C12H16N6O10 (P-1): calculated and measured properties

Volume
- calculated, r2SCAN+rVV10: 8.35 Å³/atom
- measured: 8.83 Å³/atom (293 K, diffraction)